PBE run on Ga6P3Sb2As in No. 5 (remark: doubtful: the gap is so narrow that the bands may be inverted) finished: electron effective mass m* = 0.03 m0
RPBE run on CoNiGeSi in P21/m, (010) surface, 8.1 Å film (remark: doubtful: it includes the strain energy of another functional's geometry) finished: specific surface energy = 1.75 J/m^2
r2SCAN run on Al2B2PN3 in No. 187 finished: D(E) averaged from about 0.4 eV below to about 0.4 eV above EF = 0.055 states/eV per atom
PBEsol run on ilmenite CoTiO3 (0001), film 18.4 angstroms in thickness finished: D(E) averaged from about 0.2 eV below to about 0.2 eV above EF = 0.689 states/eV per atom, spin polarisation near the Fermi level = -100 %, largest local magnetic moment (spin contribution) = 2.392 μ_B
r2SCAN run on Pb, film, in (001) orientation,, around 7 angstroms thick, outermost lead swapped out for bismuth finished: D(E) averaged from about 0.2 eV below to about 0.2 eV above EF = 0.597 states/eV per atom
PBEsol run on ZrO2 in No. 29, neutral O-site vacancy (4-fold site), supercell of 24 atoms finished: mean radial shift ⟨Δr⟩ of the defect's first neighbours (negative if inward) = 0.003 Å, largest displacement magnitude among host-lattice atoms = 0.083 Å
LDA run on WSSe in No. 156, substitutional Bi on the Se site (site 1 of 4), 1 out of 12 (remark: doubtful: it includes the strain energy of another functional's geometry) finished: substitution energy E_sub = 2.54 eV
PBE run on lautite (CuAsS) in No. 62, substitutional Ag on the Cu site, 1 out of 8 finished: unit-cell edge length a = 11.51 Å, unit-cell edge length b = 3.857 Å, c = 5.525 Å, ⟨dNN⟩ (dopant site, 4-fold coordination) = 2.526 Å, ΔV_atom/V_atom = 2.359 %
LDA run on TiSnSSe3 in Cm, sheet, 1 layer (remark: doubtful) finished: electron work function = 5.94 eV
PBE run on CaF2-type CoSi2 (110), film 3.8 angstroms in thickness finished: electron work function = 4.77 eV; vs measured: CoSi2 (Fm-3m): work function 4.77 eV (photoemission in ultrahigh vacuum)
r2SCAN run on Na2CuTiS4 in No. 187, substitutional Cl on the S site (next to 3 Ti), dopant: Cl, 6.25% finished: unit-cell edge length a = 4.070 Å, c = 11.65 Å, ⟨dNN⟩ (dopant site, 3-fold coordination) = 2.404 Å, ΔV_atom/V_atom = 0.630 %
r2SCAN run on HfC in P63mc finished: computed electronic band gap = 0.00 eV
r2SCAN+D3(BJ) run on Li2VAlO4 (100) in No. 59, film 10.1 angstroms in thickness finished: magnetization M = 0.25 Bohr magnetons per atom
r2SCAN run on cubic BaCl2 in Fm-3m, Ca substituting for Ba, 1 in 8 finished: unit-cell edge length a = 7.260 Å, ⟨dNN⟩ (dopant site, 8-fold coordination) = 3.007 Å, ΔV_atom/V_atom = -2.971 %
r2SCAN run on WMoGe2Si2 in No. 12, neutral Mo-site vacancy, supercell of 36 atoms finished: D(E) averaged from about 0.4 eV below to about 0.4 eV above EF = 0.151 states/eV per atom
LDA run on TiTaNbMo3 (010) in No. 35, film 4.5 angstroms in thickness finished: electron work function = 4.78 eV